Computed values

Calculations on the (11-20) surface of KO3Br (space group R3m) (6.0 Å film) with HSE06@PBE yield a calculated minimum direct band gap of 6.442 eV.

With DFT-PBEsol, we obtain for Cu on the Zn site (Cu$_{Zn}$) in Mg$_{2}$ZnO$_{3}$ (space group P$\bar{3}$m1) (1 in 9) a calculated largest gap near E$_{F}$ of 1.897 eV and a calculated HOMO-LUMO gap of 0.000 eV.

With LAK, we obtain for a two-dimensional structure of SnBiSbTe$_{4}$ (space group R3m) (2 layers) (remark: doubtful) an IP of 4.74 eV.

Calculations on the (11$\bar{2}$0) facet of molybdenum monophosphide (space group P$\bar{6}$m2) (6.4 Å film) with DFT-PBEsol yield a surface energy per unit area of 2.65 J m⁻².

Calculations on Li$_{4}$AgCuBi$_{2}$ (space group R3m) with PET-OMat-S (machine-learned potential) yield a Hill shear modulus of 14.51 GPa, a Young's modulus E in the Hill approximation of 38.99 GPa, a C$_{11}$ of 75.45 GPa, a C$_{12}$ of 29.20 GPa, a C$_{13}$ of 18.83 GPa and a C$_{33}$ of 88.92 GPa.

Calculations on Si$_{5}$C$_{3}$ (space group Pm) with LAK yield a density of states within about 0.4 eV of the Fermi energy of 0.111 states/eV per atom.

Calculations on the (11$\bar{2}$0) facet of In$_{2}$NP (space group P3m1) (3.8 Å film) with PBE+D3(BJ) (remark: doubtful: it includes the strain energy of another functional's geometry) yield a surface energy per unit area of 0.62 J m⁻².

With DFT-PBEsol, we obtain for the (101) facet of khatyrkite (Al$_{2}$Cu) (7.5 Å film) a work function of 4.50 eV.

With DFT-PBEsol, we obtain for Hg on the Ti site (Hg$_{Ti}$) (site 2 of 2) in Ti$_{4}$C$_{3}$ (space group R$\bar{3}$m) (1 in 16) a substitutional energy of 3.51 eV.

Calculations on Ti$_{5}$Te$_{2}$Se$_{2}$ (space group C2/m) with PET-OMat-S (machine-learned potential) yield a formation energy from the elements of -0.88 eV per atom.

Calculations on Sn3S4Se2 (space group Cm) with HSE06@PBE yield a calculated bandgap energy of 1.55 eV.

With DFT-PBE, we obtain for As on the Si site (As$_{Si}$) (site 3 of 3) in CoNi$_{4}$Si$_{10}$ (space group I4/mmm) (10% As) an a-axis lattice constant of 3.859 Å, a lattice constant c of 27.51 Å, a mean dopant-site bond length (CN = 10) of 2.636 Å and a volume change per atom of 3.020 %.

Calculations on a two-dimensional structure of BiSbS$_{3}$ (space group P2$_{1}$/m) (1 layer) with PBE+D3(BJ) yield an IP of 5.94 eV.

With DFT-PBEsol, we obtain for gupeiite (triiron silicide) an average volume per atom of 10.7 Å³ per atom. Measurements on it find a volume of 11.34 Å³/atom (diffraction).

Calculations on ordered InSe$_{0.5}$S$_{0.5}$ (space group P$\bar{3}$m1) with PBE0 yield a calculated minimum direct band gap of 2.003 eV.

With DFT-r2SCAN, we obtain for a neutral Ga vacancy (5-fold site) in LaCuGa3 (space group I4mm) (25-atom cell, from the pure elements) a formation energy of 1.87 eV.

Calculations on a neutral Pt-on-Mo antisite in MoPt2Si3 (space group Pmc21) (24-atom cell, from the pure elements) with vdW-DF-cx (remark: doubtful: it includes the strain energy of another functional's geometry) yield a formation energy of 1.19 eV.

Calculations on a two-dimensional structure of ordered TiCl$_{1.5}$Br$_{1.5}$ with r²SCAN+rVV10 (remark: doubtful) yield an EA of 5.16 eV.

With DFT-r2SCAN, we obtain for Ta substituting for Hf in HfNbC2 (space group P4/mmm) (1 in 8) an a-axis lattice constant of 3.212 Å, a lattice constant c of 4.539 Å, a mean dopant-site bond length (CN = 6) of 2.241 Å and a volume change per atom of -0.680 %.

Calculations on Fe on the Pd site (Fe$_{Pd}$) in Pd$_{2}$PtNi$_{5}$ (space group P4/mmm) (25% Fe) with DFT-PBEsol yield an a-axis lattice constant of 5.195 Å, a lattice constant c of 3.541 Å, a mean dopant-site bond length (CN = 12) of 2.531 Å and a volume change per atom of -1.704 %.

With DFT-PBE, we obtain for anhydrous sodium sulfate-III (remark: doubtful: it includes the strain energy of another functional's geometry) a formation energy from the elements of -1.78 eV per atom. As measured, Na2SO4 (Cmcm) has a formation enthalpy of -2.0499 eV/atom (III, 298 K).

Calculations on the (11$\bar{2}$0) facet of TaWC (space group P3m1) (4.6 Å film) with DFT-PBEsol yield an average nearest-neighbor distance of 2.073 Å, a separation of the film's two opposite outermost atomic planes of 3.072 Å and a minimum interatomic distance of 2.038 Å.

Calculations on the (001) facet of alpha-cristobalite silicon(IV) oxide (6.8 Å film) with DFT-PBE yield a calculated bandgap energy of 3.77 eV. Experiment gives bulk SiO2 (amorphous, fused silica) a band gap of 8.9 eV.

With DFT (LDA), we obtain for the (110) surface of B2 HfRu (space group Pm-3m) (11.3 Å film) a density of states within about 0.2 eV of the Fermi energy of 0.598 states/eV per atom.

Calculations on the (110) facet of CoNiAl$_{2}$ (space group P4/mmm) (8.2 Å film) with DFT (LDA) yield a density of states within about 0.2 eV of the Fermi energy of 0.584 states/eV per atom, a spin polarization near the Fermi level of 3.71 % and a largest local spin magnetic moment μ$_{spin}$ of 0.209 Bohr magnetons.

With PBE+D3(BJ), we obtain for Zn6P3BrCl2 (space group P31m) a calculated bandgap energy of 0.00 eV.

With DFT-PBEsol, we obtain for GaScAl$_{2}$O$_{6}$ (space group R3) (remark: doubtful) an orientationally averaged effective hole mass (harmonic average) of 1.074 m_0.

Calculations on Al$_{6}$As$_{2}$PSb$_{3}$ (space group Cm) with DFT-PBEsol yield a ρ$_{calc}$ of 3.834 g/cm³, an average nearest-neighbor distance of 2.480 Å, an a-axis lattice constant of 7.205 Å, a unit-cell edge length b of 12.48 Å, a lattice constant c of 7.230 Å and a β (conventional cell) of 109.4 degrees.

Calculations on a neutral Sb interstitial (Sb$_{i}$) in indium monoantimonide (32-atom cell) with DFT (LDA) yield a displacement d$_{max}$ of the most displaced host atom of 2.233 Å.

Calculations on the (010) facet of MgCu$_{2}$O$_{3}$ (space group Pmmn) (14.3 Å film) with DFT-PBE yield an average nearest-neighbor distance of 1.962 Å, a separation of the film's two opposite outermost atomic planes of 12.40 Å and a minimum interatomic distance of 1.903 Å.

Calculations on Zn on the Co site (Zn$_{Co}$) in L11 CoPt (6.25% Zn) with WC yield a density of states within about 0.4 eV of the Fermi energy of 1.091 states/eV per atom, a spin polarization near the Fermi level of -58.71 %, a total spin magnetic moment of the cell of 30.68 Bohr magnetons and a largest local spin magnetic moment μ$_{spin}$ of 1.854 Bohr magnetons.

With DFT-PBEsol, we obtain for a neutral N vacancy (next to 1 Al and 3 Sc) in ScAl2N3 (space group P3m1) (24-atom cell, from the pure elements) a formation energy of 4.42 eV.